1. RuGe (P6/mmm), on the lattice of FeGe: BEEF-vdW magnetic moment 0.18 μB per atom
2. TiCo (Pm-3m), -3.6% uniaxial strain along [111], other dimensions held: DFT (r2SCAN) density of states within about 0.2 eV of the Fermi level 0.600 states/eV per atom, mean Fermi velocity 4.396 10⁵ m/s, spin polarisation near the Fermi level 68.89 %
3. Pt2FeCo intermetallic (#44): hybrid DFT (HSE06) (remark: doubtful: it includes the strain energy of another functional's geometry) formation energy -0.35 eV per atom
4. ordered Ti0.75Hf0.25C (#65): AM05 (remark: doubtful: it includes the strain energy of another functional's geometry) formation energy -0.86 eV per atom
5. CaZn3Se3Te (R3m): DFT (PBEsol) formation energy -0.79 eV per atom
6. Cd3ZnSTe3 (R3m): Stillinger-Weber (force field) elastic constant C44 20.60 GPa, Poisson's ratio (Hill average) 0.296, longitudinal speed of sound in a polycrystal 3.752 km/s, transverse speed of sound in a polycrystal 2.019 km/s, elastic Debye temperature 215.8 K
7. KVHFBr2 (#47): optB88-vdW (remark: doubtful: it includes the strain energy of another functional's geometry) formation energy -1.65 eV per atom
8. Sc2FeZn4Ge2 (scandium iron zinc germanide) (#139): DFT (PBEsol) transverse speed of sound in a polycrystal 2.828 km/s, elastic Debye temperature 369.1 K
9. TiSiC2 (#186), shear strain of +2.4% between the [0001] and [11-20] directions: DFT (PBEsol) (remark: doubtful) static dielectric constant 24.4
10. ordered In0.75Al0.25N (#8): DFT (PBEsol) volume 14.1 Å³ per atom
11. HgF2 (mercury fluoride) (#62): DFT (PBEsol) electron effective mass 0.21 electron masses
12. K4CuAgSbBi (Cm), +1.5% uniaxial strain along [001]: ωB97X theoretical band gap 5.25 eV
13. TaNiGa intermetallic (#189), ε_biax = +2% in the (0001) plane: PET-OMat-S (machine-learned potential) volume 14.5 Å³ per atom
14. TiO2 (titanium oxide) (#194): DFT (PBEsol) (remark: without LO-TO splitting) highest zone-center phonon 1003 cm⁻¹; vs measured: TiO2 (rutile, P42/mnm): highest zone-centre phonon 826 cm⁻¹ (Raman)
15. FePt6In (P4/mmm): DFT-LDA magnetic moment 0.54 μB per atom
16. Co2AgCu3 intermetallic (#123): DFT (PBEsol) (remark: doubtful: the cell is unstable against strain in DFT) elastic constant C44 85.64 GPa, Poisson's ratio (Hill average) 0.346, longitudinal speed of sound in a polycrystal 5.099 km/s, transverse speed of sound in a polycrystal 2.473 km/s, elastic Debye temperature 361.5 K